Calculated properties

[DFT (LDA)] ordered In0.5Al0.5Sb [P3m1, trigonal] (remark: doubtful: it includes the strain energy of another functional's geometry): E_form = -0.10 eV atom⁻¹
[SevenNet-0 (machine-learned potential)] strontium metaplumbate [Pm-3m, cubic]: E_form = -1.64 eV atom⁻¹ [measured: SrPbO3 (Pnma): formation enthalpy = -949.4 kJ/mol (powder, 298.15 K, isoperibol solution calorimetry in 6M HCl)]
[DFT (r2SCAN)] YGaO3 [C2/m] (remark: doubtful: it includes the strain energy of another functional's geometry): E_form = -2.87 eV atom⁻¹
[rev-vdW-DF2] PtReSe4 [P2/m, monoclinic]: E_form = -0.14 eV atom⁻¹
[DFT (PBE)] half-Heusler HfPtGe [F-43m]: E_form = -0.97 eV atom⁻¹
[SevenNet-0 (machine-learned potential)] C3Ge4Si4Zr3 [R3m, rhombohedral] (remark: doubtful: it includes the strain energy of another functional's geometry): E_form = 0.13 eV atom⁻¹
[MACE-MPA-0 (machine-learned potential)] ordered Al0.5InGa0.5O3 [P-6m2, hexagonal]: E_form = -2.15 eV atom⁻¹
[DFT (PBEsol)] Pb7Si4Sn5 [P3m1, trigonal]: E_form = 0.33 eV atom⁻¹
[DFT (PBE)] Fe2La2PbZn3 [Cmcm, orthorhombic]: E_form = -0.15 eV atom⁻¹
[MACE-MPA-0 (machine-learned potential)] NiPd3Pt4Si8 [Pm, monoclinic]: E_form = -0.61 eV atom⁻¹
[DFT (LDA)] ordered LiTa0.5Nb0.5O3 [R3, rhombohedral] (remark: doubtful: it includes the strain energy of another functional's geometry): E_form = -2.96 eV atom⁻¹
[MACE-MPA-0 (machine-learned potential)] GaN6Sc5 [C2/m, monoclinic]: E_form = -1.61 eV atom⁻¹
[PBE+D3(BJ)] HfSe4Sn [P2/m, monoclinic]: E_form = -0.79 eV atom⁻¹
[DFT (PBE)] Ca2HgSb [Fm-3m] (remark: doubtful: it includes the strain energy of another functional's geometry): E_form = -0.72 eV atom⁻¹
[rev-vdW-DF2] magnesium metagermanate [R3m, rhombohedral]: E_form = -1.84 eV atom⁻¹ [measured: MgGeO3 (phase not stated): formation enthalpy = -1208.3 kJ/mol (298 K)]
[DFT (PBE)] AgInO6Sn2 [I-42m, tetragonal]: E_form = -1.18 eV atom⁻¹